Compound; Space group; Case; measured; Functional; Volume [Å³/atom]
tetragonal magnesium cadmium iron oxide Mg2CdFeO4; P4/mmm, No. 123; at a pressure of 2.5 GPa; -; GGA-PBEsol; 11.4
tetragonal barium strontium hafnium oxide BaSrHf2O6; P4/mmm, No. 123; under uniaxial strain of +0.5% in the [001] direction; -; GGA-PBE; 14.5
orthorhombic silver thorium copper sulfide AgThCuS3; Cmcm, No. 63; -; -; r²SCAN; 21.3
trigonal SnSi2Ge3; P3m1, No. 156; under uniaxial strain of -1% in the [0001] direction; -; GGA-PBEsol; 23.5
HfTi3Si4; Pm; -1% biaxial strain in the (001) plane; -; GGA-PBEsol; 14.9
orthorhombic HoFeGa intermetallic; Pnma, No. 62; -; -; GGA-PBE; 18.4
hexagonal gallium telluride GaTe; P6_3mc, No. 186; -; GaTe (C2/m): volume = 29.94 Å³/atom (diffraction); r2SCAN+rVV10; 30.4
B1 VC; -; -; volume = 9.14 Å³/atom (diffraction); GGA-PBEsol; 8.7
tetragonal lanthanum cobalt aluminum oxide La2CoAlO6; P4/mmm, No. 123; -; -; PET-OMat-S (machine-learned potential); 11.1
rhombohedral AlInAsSb; R3m, No. 160; -; -; PET-MAD-S 1.6 (machine-learned potential); 28.6
monoclinic vanadium rhenium boride V11ReB8; P2/m, No. 10; -; -; GGA-PBE; 10.0
trigonal MoWSTe3; P3m1, No. 156; (0001) biaxial strain, ε = -1.2%; -; rev-vdW-DF2; 22.8